Computed values

We ran DFT-PBE on trigonal ordered Si0.5Ge0.25Sn0.25 (P3m1, No. 156) (-1.5% (0001) biaxial strain) and found that its theoretical VBM–CBM gap is 0.00 eV. We ran HSE06@PBE on monoclinic ordered Al0.75In0.25N (Cm, No. 8) (+1.5% strain along the [010] axis, no transverse cell relaxation) and found that its theoretical VBM–CBM gap is 3.49 eV. We ran rev-vdW-DF2 on monoclinic ordered WSe0.5Te1.5 (P2_1/m, No. 11) and found that its theoretical VBM–CBM gap is 0.00 eV. When GeSi2O6 (C222) (+1.6% biaxial strain in the (010) plane, other dimensions held) is calculated with HSE06@PBE, the theoretical VBM–CBM gap is 6.14 eV. When a sheet of ZrVSe2Te2 (+1.6% biaxial strain in its plane) is calculated with DFT-HSE06, the theoretical VBM–CBM gap is 0.00 eV. When CSiO4 (I41md) (+1.2% uniaxial strain along [110]) is calculated with DFT-r2SCAN, the theoretical VBM–CBM gap is 5.82 eV. Measurements on Ga0.25Al0.75As (alloy, F-43m) find a band gap of 2.0 eV (300 K, indirect, Schottky barrier photoresponse). When orthorhombic ordered Ga0.25Al0.75As (Amm2, No. 38) is calculated with DFT-PBEsol, the theoretical VBM–CBM gap is 1.07 eV. When tetragonal Sn2CO2 (I-4m2, No. 119) (6 GPa) is calculated with HSE06@PBE, the theoretical VBM–CBM gap is 1.60 eV. We ran TPSS on In2BAs3 (P3m1) and found that its theoretical VBM–CBM gap is 0.00 eV. When Ru4Pt2NiAl7 (P4mm) (-1.2% uniaxial strain along [110]) is calculated with DFT-PBEsol, the theoretical VBM–CBM gap is 0.00 eV. We ran PBE+D3 on In4Ga4P5As3 (Cm) and found that its theoretical VBM–CBM gap is 0.31 eV. When orthorhombic ordered Al2P0.5Sb0.5Bi (Pmm2, No. 25) is calculated with rev-vdW-DF2, the theoretical VBM–CBM gap is 0.25 eV. When SnO2 (Pbcn) is measured, the band gap is 3.74 eV (film, optical transmission). We ran DFT-r2SCAN on α-PbO2-type SnO2 (Pbcn, No. 60) and found that its theoretical VBM–CBM gap is 2.01 eV. When monoclinic ordered In0.5Al1.5O3 (Cm, No. 8) is calculated with RPBE, the theoretical VBM–CBM gap is 2.64 eV. When orthorhombic Al2GaP3 (C222, No. 21) ((010) plane strained biaxially by -3%, remaining dimensions unchanged) is calculated with PBE0@PBE, the theoretical VBM–CBM gap is 2.68 eV. When ilmenite-type MnGeO3 (R-3) (-2.4% uniaxial strain along [0001]) is calculated with revTPSS, the theoretical VBM–CBM gap is 0.74 eV. When monoclinic Al2ZnSe2Te2 (C2, No. 5) is calculated with DFT-PBE, the theoretical VBM–CBM gap is 1.47 eV. When RuIrCu6Al8 (Cmmm) is calculated with DFT-PBE, the theoretical VBM–CBM gap is 0.00 eV. Experiment gives unstrained InN (zincblende, F-43m) a band gap of 0.61 eV (direct). When InN (F-43m) (+3% uniaxial strain along [110], other dimensions held) is calculated with DFT-HSE06, the theoretical VBM–CBM gap is 0.35 eV. We ran vdW-DF on hexagonal In9Co2K (P6/mmm, No. 191) and found that its theoretical VBM–CBM gap is 0.00 eV. We ran RPBE on trigonal InScCS (P3m1, No. 156) and found that its theoretical VBM–CBM gap is 1.09 eV. When rhombohedral Zr3Ge3N8 (R3, No. 146) is calculated with mBJ, the theoretical VBM–CBM gap is 3.06 eV. When tetragonal HfAl2CaO6 (P4/mmm, No. 123) is calculated with DFT-r2SCAN, the theoretical VBM–CBM gap is 2.65 eV. When a 2D slab of TiPO3 is calculated with DFT-PBE, the theoretical VBM–CBM gap is 0.00 eV. We ran HSE06@PBE on monoclinic ZrCl4 (P2/c, No. 13) (-1.2% (001) biaxial strain) and found that its theoretical VBM–CBM gap is 5.15 eV. When orthorhombic ordered Mg0.2Cd0.2Hg0.6Se (Imm2, No. 44) is calculated with HSE06+D3(BJ), the theoretical VBM–CBM gap is 0.83 eV. In experiments on unstrained FeCo (phase not stated), the band gap is 0 eV (metallic, no gap). When alpha′-FeCo (-1% (001) biaxial strain) is calculated with DFT-PBEsol, the theoretical VBM–CBM gap is 0.00 eV. When InP (F-43m) is measured, the band gap is 1.35 eV (cubic (-43m)). We ran PBE+SOC on ZB InP and found that its theoretical VBM–CBM gap is 0.42 eV. When a 2D slab of ordered W0.5Mo0.5Se2 (uniaxial strain εyy = -0.75%, y in-plane and ⊥ shortest lattice vector) is calculated with GLLB-SC, the theoretical VBM–CBM gap is 2.18 eV. When monoclinic Ti2ThO6 (C2/c, No. 15) (+1% strain along the [010] axis, no transverse cell relaxation) is calculated with DFT-HSE06, the theoretical VBM–CBM gap is 4.90 eV. When Sr2GaTaO6 (I4/m) (+0.5% biaxial strain in the (001) plane) is calculated with mBJ, the theoretical VBM–CBM gap is 5.22 eV. We ran PBE0 on orthorhombic PbSSe4 (Pmn2_1, No. 31) (constrained to the CdSSe4 lattice) (remark: doubtful: the step to a band edge, which was taken from another method's bands, may not hold here) and found that its theoretical VBM–CBM gap is 0.00 eV.